Calculated properties

Task: estimate the DFT-LDA result for BiTe (space group Fm-3m).
Answer: V/N 31.9 A^3/atom
In the lab, BiTe (Fm-3m) shows a volume of 33.85 Å³/atom (diffraction).

Task: estimate the r²SCAN+D3(BJ) result for Zr3S3Se2Te (space group R3).
Answer: crystallographic density Dx 4.786 g/cm3, mean distance to the closest neighbouring atom 2.627 Å, cell parameter a 6.515 Å, unit-cell parameter c 18.56 Å and average distance from the Zr site to its 6 nearest neighbors 2.663 Å

Q: What does r2SCAN meta-GGA give for Ca2LaNbO6 (space group R3) (at 16 GPa)?
A: The minimum optical phonon frequency ω_min at the Γ point (imaginary modes negative) is 148.1 cm⁻¹, the mean electronic dielectric constant ε∞ is 4.322, the isotropically averaged refractive index n(λ → ∞) is 2.079 and the Δn (ne − no) is -0.071.

Q: What does SOGGA give for AgGeP (space group R3m)?
A: The elastic stiffness coefficient c33 is 272.2 GPa, the elastic stiffness coefficient c44 is 6.32 GPa and the Poisson's ratio νH in the Hill approximation is 0.330.